DFT results

Task: estimate the r2SCAN result for LiScSi2O6 (space group Pbcn).
Answer: energy of formation -3.17 eV per atom

Q: What does r2SCAN give for PtBi2I (space group Pmma)?
A: The net moment is 0.00 μB per atom.

Q: What does r2SCAN give for ScFe4Al8 (space group I4/mmm)?
A: The energy of formation is -0.37 eV per atom.

Q: What does r2SCAN+rVV10 give for CoIrSe2Br4 (space group Fdd2)?
A: The energy of formation is -0.28 eV per atom.

Task: estimate the r2SCAN with spin-orbit coupling result for Rb3Sb7 (space group R3m).
Answer: spin splitting at the valence edge in r2SCAN 6 meV, Rashba coefficient of the valence edge in r2SCAN 0.27 eV Å, share of the valence edge's spins on one axis in r2SCAN 88 %, overall share of the valence edge's spins on one axis in r2SCAN 61 % and spin splitting at the conduction edge in r2SCAN 5 meV

Task: estimate the r2SCAN result for La2Hg3Cd (space group P6/mmm).
Answer: energy of formation -0.55 eV per atom

Task: estimate the r2SCANh result for Cd3BeS4 (space group I-42m).
Answer: computed least direct gap 2.75 eV, density 4.49 g/cm³ and energy above competing phases 33 meV/atom

Q: What does r2SCAN give for ScHf4Ga4Sb (space group Pmmn)?
A: The energy of formation is -0.65 eV per atom.

Task: estimate the r2SCAN result for Mn2CoSnN (space group P4/mmm).
Answer: density 7.70 g/cm³, cohesive energy 4.03 eV/atom and states at Fermi level 0.49 per eV per atom

Q: What does HSE06 give for CrNbF6 (space group P-1)?
A: The computed least direct gap is 1.81 eV.

Q: What does HSE06 give for cubic potassium antimonide?
A: The computed band gap is 1.36 eV.
Experiment gives K3Sb (Fm-3m) a band gap of 1.4 eV (cubic, p-type photocathode).

Task: estimate the r2SCAN result for Co3O2(BO3) (space group P2/m).
Answer: density 5.45 g/cm³, energy above competing phases 57 meV/atom and cohesive energy 5.44 eV/atom

Q: What does r2SCAN give for SrPbCu4O4 (space group C2) (NSP calculation)?
A: The volume is 15.2 Å³ per atom.

Q: What does r2SCAN+rVV10 give for Rb3Bi2Br9 (space group P1)?
A: The volume is 35.9 Å³ per atom.

Q: What does PBE give for Ca5B2N4(N3)3 (space group R-3m)?
A: The net moment is 0.00 μB per atom.

Task: estimate the r2SCAN result for Ti2V7Fe (space group P4/mmm).
Answer: net moment 0.00 μB per atom

Task: estimate the HSE06 result for Cs3LuBr6 (space group P21/c).
Answer: computed least direct gap 5.83 eV

Task: estimate the PBE result for CsLi5O3 (space group Pmma).
Answer: energy of formation -1.56 eV per atom

Task: estimate the r2SCAN+U result for CsMnFeF6 (space group Imma).
Answer: largest atomic moment 4.18 μB, magnetisation 0.00 T and lead of parallel spins over the best other order -75 meV per magnetic atom

Q: What does HSE06 give for CrS (space group C2/c)?
A: The energy of formation is -1.03 eV per atom.
Experiment gives it a formation enthalpy of -155.6 kJ/mol (monoclinic, 298 K).

Task: estimate the r2SCAN result for Rh3B2 (space group P6_3/mmc).
Answer: net moment 0.00 μB per atom

Task: estimate the PBE result for PrIr2B2 (space group Fddd) (NSP calculation).
Answer: bulk modulus 191 GPa

Task: estimate the HSE06 result for ordered Cd0.5Zn0.5Se (space group P-4m2).
Answer: computed least direct gap 1.80 eV
Experimentally, Cd0.5Zn0.5Se (alloy, F-43m) has a band gap of 2.1 eV (experimental value quoted from Adachi's 2009 compilation).

Q: What does r2SCAN+D4 give for AgHgOI (space group I2_12_12_1)?
A: The net moment is 0.00 μB per atom.